Formula	Space group	Case	Theory	Remark	Result	lab value
ordered MgI₁.₂₅Br₀.₇₅	Cm, #8	-	r2SCAN+D3(BJ)	-	mean spacing of the layers 6.768 Å	-
Sb4S3Te3	-	neutral S-on-Sb antisite (next to 2 S and 4 Te) in a sheet, 20-atom cell	PBE+D3	doubtful	work function 6.12 eV	-
Bi₂Nb₃Ti₃	R32, #155	-	PBEsol	-	bulk modulus 143 GPa	-
Ag₂AlF₅	P4/mmm, #123	-	PBE	-	highest zone-centre vibration of the computed cell 661.5 cm⁻¹	-
SiGe4C	Cm	-	r²SCAN	-	density of states within about 0.4 eV of the Fermi level 0.213 states/eV per atom	-
Au3Zn	Cmce	In substituting for Au (site 3 of 3), 4.17% In	PBE	-	lattice constant a 16.99 Å; lattice constant b 5.713 Å; lattice constant c 5.692 Å; mean distance from the doped site to its 12 nearest neighbours 2.919 Å; change in volume per atom 0.973 %	-
alpha-GeSe	Pnma	-	rev-vdW-DF2	-	volume 23.4 Å³ per atom	volume = 22.91 Å³/atom (diffraction)
ordered BeSe₀.₇₅S₀.₂₅	P4̄3m, #215	-	BLYP	-	volume 17.2 Å³ per atom	-